Ba2TiGe2O8 (barium titanium germanate) (#35); HSE06; ion-clamped dielectric constant: 3.09
NaNO2 (sodium nitrite) (#44); LDA; second-order elastic constant C33: 86.0 GPa; second-order elastic constant C44: 14.4 GPa; second-order elastic constant C66: 10.1 GPa
rutile cobaltous fluoride; r²SCAN; lattice parameter a: 4.664 Å; c: 3.186 Å; vs lab value: a = 4.695, c = 3.18 Å (rutile)
DyFeO3 (dysprosium ferrite) (#62); B3LYP; average volume per atom: 12 Å^3/atom; vs lab value: volume = 11.31 Å³/atom (293 K, diffraction)
spinel manganese thiochromite; HSE06; net magnetization: 1.6 μB per atom; vs lab value: saturation moment per atom = 0.1857 μB (powder, 4.2 K, magnetisation)
NiAs-type manganese monoarsenide; PBE+D3; spin magnetic moment μ_S on the manganese atom: 2.48 μ_B; spin magnetic moment μ_S on the arsenic atom: 0.09 μ_B; vs lab value: ordered moment = 2.7 μB (powder, for Mn, 293 K, form factor extrapolated to H = 0, neutron diffraction), ordered moment = 0.23 μB (NiAs type, for As, magnitude only, polarized neutron diffraction)
L12 TmIn3; HSE06; ΔH_f: -0.4 eV/atom
SnP2S6 (#146); r2SCANh; calculated energy gap: 2.2 eV; vs lab value: band gap = 2.3 eV (layered rhombohedral R3, single crystal, UV-Vis-NIR transmission)
OsTe2 (Pa-3); optB88-vdW; average volume per atom: 23 Å^3/atom; vs lab value: volume = 21.81 Å³/atom (diffraction)
Ba3V4O13 (#15); r2SCAN+D3; static relative permittivity: 10; vs lab value: static permittivity = 9.6 (polycrystal, microwave dielectric measurement)
Ba4Ru3O10 (#64); optB86b-vdW; compression modulus: 109 GPa; vs lab value: bulk modulus = 113.3 GPa (X-ray diffraction to 5.4 GPa)
PbB4O7 (lead tetraborate) (#31); SCAN; ΔH_f: -2.4 eV/atom; vs lab value: formation enthalpy = -2858 kJ/mol (298 K)
zircon (ZrSiO4), at the r²SCAN equilibrium geometry; G0W0@r2SCAN, plus r2SCAN's shift by spin-orbit coupling; calculated minimum vertical gap between the valence and conduction bands: 7.59 eV
Ni2TiIn (#225); HSEsol; ΔH_f: -0.4 eV/atom; vs lab value: formation enthalpy = -114 kJ/mol (by high-temperature direct reaction calorimetry)
stibnite Sb2S3 (Pnma); PBEsol; ΔH_f: -0.3 eV/atom; vs lab value: formation enthalpy = -129.7 kJ/mol (powder, 298 K, direct synthesis calorimetry)
α-lithium iridate; optB86b-vdW (remark: without LO-TO splitting); highest phonon wavenumber at q = 0 (without LO–TO splitting): 596 cm-1; vs lab value: highest zone-centre phonon = 640 cm⁻¹ (powder, micro-Raman)